First-principles data

Q: What does PBE+D3(BJ) give for Ga4Se3S (space group P3m1, #156)?
A: The lattice constant a is 3.736 Å and the lattice constant c is 15.84 Å.

Task: estimate the PBE+U result for LiCrF4 (space group P2/m, #10).
Answer: largest spin moment on one atom 2.950 μB

Task: estimate the PBEsol result for titanium substituting for bismuth (site 2 of 2) in Bi2FeAlO6 (space group R3, #146) (1 in 8) (remark: not the ground state).
Answer: net spin moment of the cell 19 μB and largest spin moment on one atom 3.896 μB

Q: What does PBE+D3(BJ) give for a sheet of SnSSe (space group P-3m1) (2 layers) (remark: doubtful)?
A: The ionization energy is 6.3 eV.

Q: What does PBE give for the (11-20) surface of TaPbSe2 (space group P-6m2) (7.0 Å film) (remark: doubtful)?
A: The density of states within about 0.2 eV of the Fermi level is 0.393 states/eV per atom.

Task: estimate the PET-OMat-S (machine-learned potential) result for a (010)-oriented surface of HfZrSi2 (space group Pmc21, #26) (10.5 Å film).
Answer: surface energy 2.1 J/m²

Q: What does PBEsol give for FeNiB2 (space group Amm2, #38)?
A: The density of states within about 0.4 eV of the Fermi level is 0.447 states/eV per atom, the spin polarisation near the Fermi level is -6.89 % and the largest spin moment on one atom is 1.199 μB.

Task: estimate the PBE result for InAlN2 (space group P3m1, #156).
Answer: volume 13 Å³ per atom

Q: What does PBE give for a (110) film of TiTaSi4 (about 8 Å thick (on the ordered crystal's own axes), with Al for the outermost Si)?
A: The computed band gap is 0.0 eV.

Q: What does PBEsol give for a neutral Bi-on-Si antisite in Ca6BiSiN2 (space group Fm-3m) (40-atom cell, from the pure elements)?
A: The formation energy is -2.2 eV.

Task: estimate the PBE+D3(BJ) result for BiTaS4 (space group Cm).
Answer: bulk modulus 37 GPa

Q: What does PBEsol+D3(BJ) give for MgCu2O4 (space group C2/c)?
A: The computed widest gap near the Fermi level is 0.465 eV and the computed gap between filled and empty levels is 0.465 eV.

Q: What does AM05 give for a (11-20)-oriented surface of L11 PtCu (space group R-3m, #166) (9.6 Å film)?
A: The density of states within about 0.2 eV of the Fermi level is 0.603 states/eV per atom.

Q: What does r2SCAN give for zinc blende gallium phosphide?
A: The computed smallest direct gap is 2.283 eV.
When it is measured, the smallest direct gap is 2.78 eV (zincblende, 300 K).

Task: estimate the HSE06@PBE result for a (11-20)-oriented surface of In2GaAlP4 (space group P3m1, #156) (6.1 Å film).
Answer: computed band gap 1.8 eV
Measurements on bulk Al0.25Ga0.25In0.5P (alloy, F-43m) find a band gap of 2.25 eV (disordered alloy, at direct-indirect crossover composition).

Q: What does RPBE give for neutral hydrogen in an interstitial position in AlBN2 (space group Pmc21, #26) (64-atom cell, from the pure elements) (remark: doubtful: it includes the strain energy of another functional's geometry)?
A: The formation energy is 3.5 eV.

Task: estimate the AM05 result for a (11-20)-oriented surface of WC-type molybdenum monocarbide (8.7 Å film).
Answer: density of states within about 0.2 eV of the Fermi level 0.465 states/eV per atom

Q: What does PBEsol give for a (110)-oriented surface of chromium tetraboride (space group Immm, #71) (9.7 Å film) (remark: doubtful)?
A: The mean distance to the nearest neighbour is 1.775 Å, the distance between the film's outermost nuclei is 7.993 Å and the shortest distance between two atoms is 1.641 Å.

Q: What does HSE06@PBE give for a (001)-oriented surface of KNaTe (space group Pnma, #62) (13.9 Å film)?
A: The computed smallest direct gap is 2.535 eV.

Q: What does PBE+D3(BJ) give for 2H-SnS2 (space group P-3m1)?
A: The lattice constant a is 3.664 Å, the lattice constant c is 5.788 Å, the density is 4.512 g/cm³, the mean distance to the nearest neighbour is 2.580 Å and the mean spacing of the layers is 5.787 Å.
Experimentally, SnS2 (P-3m1) has a = 3.65, c = 5.88 Å (hexagonal) and a density of 4.5 g/cm³ (hexagonal).

Q: What does PET-OMat-S+D3(BJ) (machine-learned potential) give for Cu3TeS3Cl (space group R3m, #160)?
A: The volume is 19 Å³ per atom.
Experiment gives it a volume of 20.25 Å³/atom (diffraction).

Task: estimate the PBE result for the neutral bismuth vacancy in LuBi2O4Cl (space group P4/mmm, #123) (32-atom cell).
Answer: mean outward shift of the defect site's first shell of neighbours 0.275 Å and largest shift of a host atom 0.287 Å

Task: estimate the PBE result for the neutral indium vacancy (site 2 of 2) in In2GaAlO6 (space group R3, #146) (40-atom cell).
Answer: net spin moment of the cell 2.999 μB and largest spin moment on one atom 0.371 μB

Q: What does PBEsol give for a (11-20)-oriented surface of SrAs2O6 (space group P-31m, #162) (9.8 Å film)?
A: The mean distance to the nearest neighbour is 1.877 Å, the distance between the film's outermost nuclei is 9.422 Å and the shortest distance between two atoms is 1.678 Å.

Q: What does HSE06 give for Cl substituting for Te (next to 6 Ge) in ScGe2SbTe5 (space group P3m1) (5% Cl) (remark: doubtful)?
A: The net spin moment of the cell is 0.494 μB and the largest spin moment on one atom is 0.037 μB.

Task: estimate the r2SCAN result for the (10-11) surface of GeBi2S2Te2 (space group R-3m) (10.6 Å film).
Answer: ionization energy 4.7 eV

Task: estimate the r2SCAN+rVV10 result for antimony substituting for germanium in Ge3Si3N8 (space group P-6, #174) (1 in 6).
Answer: largest spin moment on one atom 0.204 μB

Task: estimate the LDA result for a 2D sheet of Janus PtSSe (2 layers) (remark: doubtful).
Answer: electron affinity 5.6 eV

Q: What does PET-OMAD-S (machine-learned potential) give for AuTlI4 (space group P21/c, #14) (remark: doubtful: it includes the strain energy of another functional's geometry)?
A: The formation energy is -0.4 eV per atom.

Q: What does SCAN give for the neutral nitrogen vacancy (site 4 of 4) in GeSi2N4 (space group P21/m, #11) (28-atom cell)?
A: The computed widest gap near the Fermi level is 1.176 eV and the computed gap between filled and empty levels is 0.000 eV.

Q: What does PBEsol give for MoW2O9 (space group Cmmm, #65) (remark: doubtful: the gap is so narrow that the bands may be inverted)?
A: The hole mass (harmonic mean over directions) is 1.879 m_e.

Task: estimate the TPSS result for a (110)-oriented surface of niobium nitride (space group I41md, #109) (4.1 Å film).
Answer: computed band gap 0.0 eV
Experimentally, bulk NbN (phase not stated) has a band gap of 0 eV (a metal, no gap).